Calculated properties

tetragonal MgIn [I41/a], no spin by r²SCAN → average volume per atom 24 Å3/atom; vs experiment: MgIn (P4/mmm): volume 23.03 Å³/atom (diffraction)
defect chalcopyrite HgAl2S4 by HSE06 → average volume per atom 23 Å3/atom; vs experiment: volume 22.07 Å³/atom (diffraction)
monoclinic Zn2Si5O12 [P21] by r²SCAN → average volume per atom 14 Å3/atom
monoclinic BiIn7Sb2Te6 [C2] by HSE06 → average volume per atom 36 Å3/atom
orthorhombic GeF4 (germanium tetrafluoride) [Cmce] by optB86b-vdW → average volume per atom 12 Å3/atom; vs experiment: GeF4 (I-43m): volume 16.50 Å³/atom (diffraction)
hexagonal ZrN (zirconium nitride) [P63/mmc] by r²SCAN → average volume per atom 12 Å3/atom; vs experiment: ZrN (Fm-3m): volume 11.99 Å³/atom (diffraction)
ZnPCl [P63/mmc] by r²SCANh → average volume per atom 21 Å3/atom
trigonal V3C8O6 [P-31m] by PBEsol → average volume per atom 11 Å3/atom
Co9SnGe8 [P-6m2] by r²SCAN → average volume per atom 14 Å3/atom
trigonal ordered In0.75Al0.25Se [P3m1] by r²SCAN → average volume per atom 29 Å3/atom
cubic Sc3HgO [Pm-3m] by r²SCAN → average volume per atom 17 Å3/atom
hexagonal SrZnOS (strontium zinc oxysulfide) [P63mc] by r²SCAN → average volume per atom 19 Å3/atom
tetragonal Ba2Sr4Au3Bi3 [I4/mmm] by r²SCAN+rVV10 → average volume per atom 32 Å3/atom
hexagonal Mg2HgTe3 [P61] by r²SCAN → average volume per atom 34 Å3/atom
cubic Lu3Au3Sb4 [I-43d] by r²SCAN → average volume per atom 23 Å3/atom
cubic Ba4Al6O13 [I-43m] by r²SCAN → average volume per atom 18 Å3/atom
Pt2Al2GeO5(OH) [P3m1] by r²SCAN+D4 → average volume per atom 10 Å3/atom
CaF2-type nickel disilicide by r²SCAN → average volume per atom 13 Å3/atom; vs experiment: volume 13.17 Å³/atom (diffraction)
CaV2O4 [P2/c] by r²SCAN+U → average volume per atom 12 Å3/atom; vs experiment: CaV2O4 (Pnma): volume 10.54 Å³/atom (diffraction)
rhombohedral BaYbFe6Pt2Sb24 [R-3] by r²SCAN → average volume per atom 23 Å3/atom
tetragonal Ga4Si [I4/m] by PBEsol → average volume per atom 17 Å3/atom
monoclinic Si18BC16N [Pm] by r²SCAN → average volume per atom 10 Å3/atom
cubic Li6RhH8 [Fm-3m] by r²SCAN → average volume per atom 9 Å3/atom
tetragonal thallium monoselenide [I4/mcm] by r²SCAN+rVV10 → average volume per atom 28 Å3/atom; vs experiment: volume 28.02 Å³/atom (diffraction)
orthorhombic ordered Mg0.5Hg0.5As2 [F222] by r²SCAN → average volume per atom 25 Å3/atom
trigonal ordered SnSb0.5As1.5 [P-3m1] by r²SCAN+rVV10 → average volume per atom 24 Å3/atom
cubic Mn4Co3Ni [Im-3m] by r²SCAN → average volume per atom 12 Å3/atom
cubic KLa3Lu2Ti2O12 [Pn-3] by PBE0 → average volume per atom 13 Å3/atom
monoclinic Zn3Sn2Te5 [Cm] by r²SCAN+rVV10 → average volume per atom 30 Å3/atom
orthorhombic Sc3B3N [Cmcm] by PBEsol → average volume per atom 11 Å3/atom
tetragonal Mo4TcGeB2 [I4/mcm] by r²SCAN → average volume per atom 13 Å3/atom
Pb10Hf3Sn7O30 [R3] by r²SCAN+rVV10 → average volume per atom 14 Å3/atom